First-principles data

SrMgTe₂ (R-3m) was studied in r2SCAN and r2SCAN+rVV10, where its electronic permittivity equals 6.35, its ionic permittivity equals 8.10, its refractive index equals 2.52, its birefringence equals 0.020, its reflectance below the gap equals 0.187 and its electronic polarisability equals 19.1 Å³ per formula unit.
Within hybrid DFT (HSE06), Rb₂C₆O₄Br₂·2H₂O (P2₁/c) is found to have an electronic permittivity of 2.93, a refractive index of 1.71, a birefringence of 0.253, a reflectance below the gap of 0.069 and an electronic polarisability of 25.6 Å³ per formula unit.
CuPt₂F₁₂ (P-1) was studied in hybrid DFT (HSE06), where its electronic permittivity equals 5.46, its refractive index equals 2.34, its birefringence equals 1.325, its reflectance below the gap equals 0.161 and its electronic polarisability equals 25.6 Å³ per formula unit.
Within hybrid DFT (HSE06), La₂CuAlS₅ (Cmc2₁) is found to have an electronic permittivity of 6.72, a refractive index of 2.59, a birefringence of 0.027, a reflectance below the gap of 0.196 and an electronic polarisability of 29.9 Å³ per formula unit.
BaMn₂Sb₂ (I4/mmm) was studied in hybrid DFT (HSE06), where its electronic permittivity equals 11.5, its refractive index equals 3.40, its birefringence equals 0.110, its reflectance below the gap equals 0.297 and its electronic polarisability equals 25.6 Å³ per formula unit.
Within hybrid DFT (HSE06), LiYMo₃O₈ (P3m1) is found to have an electronic permittivity of 5.11, a refractive index of 2.26, a birefringence of 0.530, a reflectance below the gap of 0.150 and an electronic polarisability of 22.1 Å³ per formula unit.
AlTi₂O₅ (Cmcm) was studied in PBEsol+U, where its electronic permittivity equals 4.66, its ionic permittivity equals 10.3, its refractive index equals 2.16, its birefringence equals 0.023, its reflectance below the gap equals 0.135 and its electronic polarisability equals 11.6 Å³ per formula unit.
PtSnF₆ (C2/m) was studied in r2SCAN and r2SCAN+rVV10, where its electronic permittivity equals 2.68, its ionic permittivity equals 2.49, its refractive index equals 1.64, its birefringence equals 0.104, its reflectance below the gap equals 0.058 and its electronic polarisability equals 9.71 Å³ per formula unit.
Within hybrid DFT (HSE06), SrAg₆F₈ (R-3) is found to have an electronic permittivity of 3.01, a refractive index of 1.74, a birefringence of 0.003, a reflectance below the gap of 0.072 and an electronic polarisability of 22.5 Å³ per formula unit.
Within r2SCAN and PBEsol+U, Mn2GeSe4 (Pnma) is found to have an electronic permittivity of 8.75, an ionic permittivity of 6.23, a refractive index of 2.96, a birefringence of 0.269, a reflectance below the gap of 0.245 and an electronic polarisability of 28.3 Å³ per formula unit.
Within r2SCAN and HSE06, BaAg(SeO₄)₂ (P-1) is found to have an electronic permittivity of 3.48, an ionic permittivity of 5.61, a refractive index of 1.87, a birefringence of 0.284, a reflectance below the gap of 0.091 and an electronic polarisability of 19.1 Å³ per formula unit.
Within hybrid DFT (HSE06), ZnGa₂SeS₃ (P1) is found to have an electronic permittivity of 5.54, a refractive index of 2.35, a birefringence of 0.031, a reflectance below the gap of 0.163 and an electronic polarisability of 21.9 Å³ per formula unit.
Within hybrid DFT (HSE06), SrN (C2/m) is found to have an electronic permittivity of 6.75, a refractive index of 2.60, a birefringence of 0.515, a reflectance below the gap of 0.197 and an electronic polarisability of 6.71 Å³ per formula unit.
WO₂Cl₂ (Pmc2₁) was studied in r2SCAN and r2SCAN+rVV10, where its electronic permittivity equals 3.50, its ionic permittivity equals 2.98, its refractive index equals 1.87, its birefringence equals 0.158, its reflectance below the gap equals 0.092 and its electronic polarisability equals 12.8 Å³ per formula unit.
Within DFT (r2SCAN), AgTaF₆ (P4₂/mcm) (remark: has imaginary modes) is found to have an electronic permittivity of 2.47, a refractive index of 1.57, a birefringence of 0.006, a reflectance below the gap of 0.049, an electronic polarisability of 9.24 Å³ per formula unit and a highest polar longitudinal frequency of 659 cm-1.
In the lab, GaPO4 (P3121) shows an electronic permittivity of 2.57 (optical). In the lab, GaPO4 (quartz type, P3121) shows a refractive index of 1.603 (at 589 nm). Within DFT (r2SCAN), α-cristobalite GaPO₄ is found to have an electronic permittivity of 2.46, an ionic permittivity of 2.27, a refractive index of 1.57, a birefringence of 0.008, a reflectance below the gap of 0.049 and an electronic polarisability of 6.53 Å³ per formula unit.
CoFeF5 (Immm) was studied in r2SCAN+U and HSE06, where its electronic permittivity equals 2.47, its ionic permittivity equals 8.90, its refractive index equals 1.57, its birefringence equals 0.054, its reflectance below the gap equals 0.049 and its electronic polarisability equals 7.16 Å³ per formula unit.
Ba3AlF9 (Pnma) was studied in hybrid DFT (HSE06), where its electronic permittivity equals 2.23, its refractive index equals 1.49, its birefringence equals 0.013, its reflectance below the gap equals 0.039 and its electronic polarisability equals 14.3 Å³ per formula unit.
Within DFT (r2SCAN), SmBS₃ (Pna2₁) is found to have an electronic permittivity of 6.22, an ionic permittivity of 7.49, a refractive index of 2.49, a birefringence of 0.097, a reflectance below the gap of 0.183 and an electronic polarisability of 15.1 Å³ per formula unit.
Within r2SCAN and HSE06, BaCaCuO3 (C2/m) is found to have an electronic permittivity of 4.42, an ionic permittivity of 9.71, a refractive index of 2.10, a birefringence of 0.309, a reflectance below the gap of 0.126 and an electronic polarisability of 11.1 Å³ per formula unit.
Within r2SCAN and r2SCAN+rVV10, BaSiTe₃ (P-1) is found to have an electronic permittivity of 7.66, an ionic permittivity of 16.7, a refractive index of 2.77, a birefringence of 0.338, a reflectance below the gap of 0.220 and an electronic polarisability of 29.3 Å³ per formula unit.
SnGeMoO₆ (P4₂nm) was studied in hybrid DFT (HSE06), where its electronic permittivity equals 4.77, its refractive index equals 2.18, its birefringence equals 0.138, its reflectance below the gap equals 0.138 and its electronic polarisability equals 13.1 Å³ per formula unit.
Within r2SCAN and r2SCAN+rVV10, HgCdTe₂ (I-42d) is found to have an electronic permittivity of 10.5, an ionic permittivity of 5.57, a refractive index of 3.25, a birefringence of 0.007, a reflectance below the gap of 0.280 and an electronic polarisability of 25.2 Å³ per formula unit.
Within r2SCAN and r2SCAN+rVV10, Mg₂Ga₂Te₅ (P-3m1) is found to have an electronic permittivity of 8.42, an ionic permittivity of 5.20, a refractive index of 2.90, a birefringence of 0.048, a reflectance below the gap of 0.238 and an electronic polarisability of 45.4 Å³ per formula unit.